{"formula": "Zr2Ni2H", "sg": "Pm", "xc": "r2SCAN meta-GGA", "cell volume per atom [Å³/atom]": 13.5}
{"formula": "BaCaAuBi", "sg": "P4/nmm", "xc": "r2SCAN meta-GGA", "cell volume per atom [Å³/atom]": 31.3}
{"formula": "ScRh2Al", "sg": "P4/mmm", "xc": "r2SCAN meta-GGA", "cell volume per atom [Å³/atom]": 14.8}
{"formula": "Cs4NaBr3", "sg": "Im-3m", "xc": "r2SCAN+rVV10", "cell volume per atom [Å³/atom]": 43.0}
{"formula": "LiScCl3", "sg": "P-1", "xc": "r2SCAN meta-GGA", "cell volume per atom [Å³/atom]": 22.2}
{"formula": "Sm2O2Se", "sg": "P-3m1", "xc": "r2SCAN meta-GGA", "cell volume per atom [Å³/atom]": 18.7, "expt.": "volume = 18.36 Å³/atom (diffraction)"}
{"formula": "Li3Cu2Ag4Al3", "sg": "I4/mmm", "xc": "r2SCAN meta-GGA", "cell volume per atom [Å³/atom]": 14.5}
{"formula": "Ca2HgWO6", "sg": "P21/c", "xc": "r2SCAN meta-GGA", "cell volume per atom [Å³/atom]": 13.1}
{"formula": "Lu2CoIn", "sg": "Fm-3m", "case": "no spin", "xc": "r2SCAN meta-GGA", "cell volume per atom [Å³/atom]": 20.9}
{"formula": "MgCo2", "sg": "Fd-3m", "xc": "r2SCAN meta-GGA", "cell volume per atom [Å³/atom]": 13.2}
{"formula": "MoOsIr", "sg": "Ama2", "xc": "r2SCAN meta-GGA", "cell volume per atom [Å³/atom]": 14.5}
{"formula": "NaAgS", "sg": "P4/nmm", "xc": "r2SCAN meta-GGA", "cell volume per atom [Å³/atom]": 19.7}